Simulation summary

Compound; Space group; System; measured; Functional; Remark; Result
Sr2LaFeO6; Fm-3m; -; -; PBEsol+U; not the ground state; net magnetization 0.3 μ_B/atom
H4FeO2Br2; C2/m; -; -; LDA+U; -; elastic-constant Debye temperature TD 272.5 K
TaMoS3Te; P3m1; +1% biaxial strain parallel to (0001); -; r²SCAN+D3(BJ); -; strain perpendicular to the (0001) plane -0.378 %
beta-Bi2Ti4O11; -; uniaxially strained by +1% along [010]; unstrained Bi2Ti4O11 (C2/m): volume = 12.24 Å³/atom (diffraction); r2SCAN; -; atomic volume 12 Å3/atom
TiPtS3Te; P3m1; -; -; r²SCAN+rVV10; without LO-TO splitting; highest Γ-point phonon frequency 362 cm-1
Y2GaSi2; Immm; -; -; PET-MAD-S 1.6 (machine-learned potential); without LO-TO splitting; highest Γ-point phonon frequency 382 cm-1
PbWO5; Cm; -; -; HSE06; doubtful: it includes the strain energy of another functional's geometry; E_form -1.4 eV atom⁻¹
ilmenite-type MgGeO3; R-3; -; MgGeO3 (Pbca): optical gap = 5.68 eV (polycrystal, 295 K, diffuse reflectance); AM05; -; theoretical energy gap 4.0 eV
Fr3LuF6; I4/m; -; -; PET-MAD-S 1.6+D3(BJ) (machine-learned potential); -; "shear modulus (VRH average) 8.53 GPa; VRH Young's modulus 23.52 GPa; elastic modulus C11 42.84 GPa; elastic modulus C12 29.85 GPa; elastic modulus C13 22.11 GPa; elastic modulus C33 58.17 GPa"
ordered In0.25Ga0.5Al0.25Sb; P-42m; +2% biaxial strain parallel to (001); -; PBEsol; -; lowest q = 0 optical phonon frequency ν_opt (minus sign if imaginary) 44.19 cm-1
ordered Sr0.25Ca0.75S; P4/mmm; uniaxially strained by -0.75% along [110]; -; HSE06; -; "theoretical direct gap Eg,dir 3.404 eV; E_strained − E_unstrained 0.526 meV atom⁻¹; longitudinal stress in uniaxial tension (+) or compression (−) -0.935 GPa"
MgTe; R3m; -0.5% biaxial strain parallel to (0001); -; r2SCAN; without LO-TO splitting; highest Γ-point phonon frequency 276 cm-1